crystal; space group; case; lab value; functional; remark; result
PtAs; No. 194; -; -; AM05; -; bulk elastic modulus 162 GPa
LaPtPb2Si; I4mm; +2.4% uniaxial strain along [110], other dimensions held; -; HSE12; -; electronic density of states near the Fermi level (within about 0.2 eV) 0.244 states/eV per atom
C₁₀H₄Br₂N₄S₄; No. 14; -; -; SG4; -; calculated band gap 1.30 eV
ScBiO₄; No. 65; -; -; PBEsol; doubtful: the gap is so narrow that the bands may be inverted; electron band mass 0.21 m_0
WPd₃; No. 221; -; -; PBEsol+DMFT; -; "largest lasting magnetic moment of any d shell in the paramagnetic regime 0.038 Bohr magnetons; largest instantaneous d-shell magnetic moment 0.779 Bohr magnetons; QP mass enhancement 1.018"
Cu₄ZnHgSn₂Se₆Te₂; No. 8; uniaxial strain ∥ [010]: -3%; -; optPBE-vdW; -; "ΔE vs. the undeformed cell 3.733 meV/atom; uniaxial tensile stress (negative in compression) -1.504 GPa"
SrCoNi₃O₈; No. 166; -; -; HSE06; -; "electronic density of states near the Fermi level (within about 0.4 eV) 0.200 states/eV per atom; spin polarisation in the vicinity of the Fermi level 100 %; largest single-site spin moment (m_max) 0.456 Bohr magnetons"
FeIr₂Co; No. 59; (001) in-plane biaxial strain of +2%, no out-of-plane cell relaxation; -; MS-B86bl; -; net magnetization 0.91 Bohr magnetons per atom
Nb₂Rh₂InSb; No. 122; -; -; LDA; doubtful: the gap is so narrow that the bands may be inverted; hole effective mass (harmonic mean over directions) 0.228 m_0
Sc₂S₂Se; No. 71; +1.5% [001]/[100] shear strain; -; r2SCAN; -; electron band mass 0.49 m_0
LiAg₃; No. 221; same cell size and shape as PtAg₃; -; MACE-MPA-0 (machine-learned potential); -; bulk elastic modulus 64 GPa
MgSc₂Te₄; No. 166; -; -; rev-vdW-DF2; -; "G_H 21.43 GPa; Hill-averaged Young's modulus 52.91 GPa; single-crystal elastic constant C11 77.57 GPa; single-crystal elastic constant C12 19.21 GPa; single-crystal elastic constant C13 15.37 GPa"
La₂Nb₂C₃; No. 12; -; -; r2SCAN; -; formation enthalpy -0.43 eV per atom
CaLa₂CoO₆; No. 148; -; -; vdW-DF-cx; doubtful: it includes the strain energy of another functional's geometry; formation enthalpy -2.83 eV per atom
Cs₂IrF₆ (cesium hexafluoroiridate(IV)); No. 164; -; -; LDA; -; net magnetization 0.11 Bohr magnetons per atom
TiNBr; R-3m; -; -; r2SCAN+D3(BJ); -; bulk elastic modulus 57 GPa
NaLiSn₂Cl₆; No. 146; -; -; PBEsol; -; "lattice parameter a 7.032 angstrom; unit-cell edge length c 18.26 angstrom; density 3.059 g/cm3; average nearest-neighbor distance 2.616 angstrom"
Ti₄B₃C; No. 221; -; -; r2SCAN; -; atomic volume 11.2 Å³/atom
Sc₂VPO₈; No. 119; -; -; PBEsol; -; hole effective mass (harmonic mean over directions) 4.970 m_0
TiCo₄Al₃; No. 139; at p = 9 GPa; -; PBEsol+DMFT; -; "largest lasting magnetic moment of any d shell in the paramagnetic regime 0.221 Bohr magnetons; largest instantaneous d-shell magnetic moment 1.581 Bohr magnetons; QP mass enhancement 1.440"
Bi₂Te₃ (bismuth telluride); No. 12; -; -; LDA; -; electronic density of states near the Fermi level (within about 0.2 eV) 0.077 states/eV per atom
C14H8Se2; P21/c; at 6 GPa; C14H8Se2 (P21/c) at ambient pressure: volume = 12.07 Å³/atom (298 K, diffraction); rVV10; -; atomic volume 9.2 Å³/atom
Hf₄N₃; No. 12; -; -; r2SCAN; -; atomic volume 13.2 Å³/atom
Pd2As; Cmc21; -3.6% biaxial strain in the (001) plane; -; PET-MAD-S 1.6 (machine-learned potential); -; "ΔE vs. the undeformed cell 15.63 meV/atom; mean in-plane stress σ_∥ (positive = tensile) -4.568 GPa"
CCl₂F₂ (dichlorodifluoromethane); No. 43; at p = 1 GPa; -; rev-vdW-DF2; -; calculated band gap 5.33 eV
Cs₂AuH₅; No. 107; -; -; PBEsol+D4; -; calculated lowest direct bandgap 1.231 eV
Cd₅SSeTe₃; No. 160; R3m-ordered, unlike-pair fraction 29%; -; Stillinger-Weber (force field); -; atomic volume 30.7 Å³/atom
RuPt₄Ni₃Si₄; No. 6; -; -; SevenNet-0 (machine-learned potential); -; formation enthalpy -0.64 eV per atom
V2Ta4C3N3; P3m1; -; -; MS-PBEl; -; formation enthalpy -0.57 eV per atom
MoRu₅Si₄; No. 123; -; -; r2SCAN+SOC; doubtful; electronic density of states near the Fermi level (within about 0.2 eV) 0.231 states/eV per atom
C₃H₉IPb; No. 11; -; -; r2SCAN+D3(BJ); doubtful; electron band mass 0.69 m_0
M'-yttrium tantalate; -; +3.6% [010]/[001] shear strain; unstrained YTaO4 (C2/c): band gap = 5.0 eV (transmittance); AM05; -; calculated lowest direct bandgap 4.396 eV